{"formula": "rhombohedral Sb₂SeTe₂", "sg": "R3̄m, no. 166", "case": "constrained to the Ga₂SeTe₂ lattice", "xc": "PBE+D3(BJ)", "average nearest-neighbor distance [Å]": 2.836, "⟨dNN⟩ (Sb site, 6-fold coordination) [Å]": 2.842}
{"formula": "tetragonal TiNbO₄", "sg": "I4̄m2, no. 119", "xc": "rSCAN", "density of states N(E) averaged over approximately EF ± 0.2 eV [states/eV per atom]": 0.446, "spin polarization near the Fermi level [%]": 73.05, "maximum spin magnetic moment on a single atom [μ_B]": 0.451}
{"formula": "orthorhombic germanium monoselenide", "case": "-3% strain applied along the [001] axis", "xc": "rev-vdW-DF2", "mean atomic volume [Å³ per atom]": 23, "measured": "unstrained GeSe (Pnma): volume = 22.57 Å³/atom (diffraction)"}
{"formula": "tetragonal InGaSc₂N₄", "sg": "P4̄2m, no. 111", "case": "constrained to the InGaAl₂N₄ lattice", "xc": "PET-OMAD-S+D3(BJ) (machine-learned potential)", "lowest zone-center optical phonon frequency (negative if imaginary) [cm-1]": 104.7}
{"formula": "Mn3SSe2", "sg": "C2/m", "case": "+1.5% biaxial strain in the (010) plane", "xc": "LAK", "maximum spin magnetic moment on a single atom [μ_B]": 4.320}
{"formula": "monoclinic HgBe₃S₄", "sg": "Pm, no. 6", "case": "under an applied pressure of 4.5 GPa", "xc": "HSE06@PBE", "computed lowest direct bandgap [eV]": 2.918}
{"formula": "trigonal Ni₄Ag₅Sn₃", "sg": "P3m1, no. 156", "xc": "PW91", "density of states N(E) averaged over approximately EF ± 0.4 eV [states/eV per atom]": 0.515}
{"formula": "phenacite-type germanium(IV) nitride", "case": "ε_biax = -1% in the (0001) plane", "xc": "GGA-PBE", "computed band gap [eV]": 1.9}